Q: What does GGA-PBEsol give for Sc₈P₄SeS₃ (Fmm2, #42)?
A: The V/N is 17.9 A^3/atom.

Q: What does GGA-PBEsol give for Sr₆Sb₃O₂ (I4/mmm, #139)?
A: The V/N is 29.2 A^3/atom.

Task: estimate the SG4 result for Ta₃In (P4/mmm, #123).
Answer: V/N 18.4 A^3/atom

Task: estimate the r²SCAN result for Sr₂MoAgO₆ (C2/m, #12).
Answer: V/N 13.7 A^3/atom

Task: estimate the SevenNet-0 (machine-learned potential) result for GdNiAl (P6̄2m, #189).
Answer: V/N 18.6 A^3/atom

Task: estimate the GGA-PBEsol result for SrCuBi (R3m).
Answer: V/N 27.5 A^3/atom

Q: What does HSE06+D3 give for InSb₃SeSTe₄ (Pm, #6)?
A: The V/N is 30.2 A^3/atom.

Q: What does GGA-PBEsol give for BaPbOsO₆ (C2, #5)?
A: The V/N is 16.7 A^3/atom.

Q: What does r²SCAN give for SrCaMgPSb (Cmc2₁, #36)?
A: The V/N is 28.7 A^3/atom.

Q: What does GGA-PBEsol give for Ti2TaGe6 (C222)?
A: The V/N is 15.6 A^3/atom.

Q: What does GGA-PBEsol give for Ti₄In₅AgAl₆ (Fmmm, #69)?
A: The V/N is 17.5 A^3/atom.

Q: What does r²SCAN give for La2S3 (C2/m)?
A: The V/N is 31.8 A^3/atom.
In experiments on La2S3 (Pnma), the volume is 25.78 Å³/atom (diffraction).

Task: estimate the r²SCAN result for Cd₂SSe (Pmmn, #59).
Answer: V/N 21.6 A^3/atom

Q: What does GGA-PBEsol give for Ti₃VMn₄ (P4/mmm, #123)?
A: The V/N is 12.4 A^3/atom.

Q: What does GGA-PBEsol give for Sc₂SnN (R3̄m, #166)?
A: The V/N is 16.6 A^3/atom.

Q: What does r²SCAN give for Ta4W5 (I4/mmm)?
A: The V/N is 16.7 A^3/atom.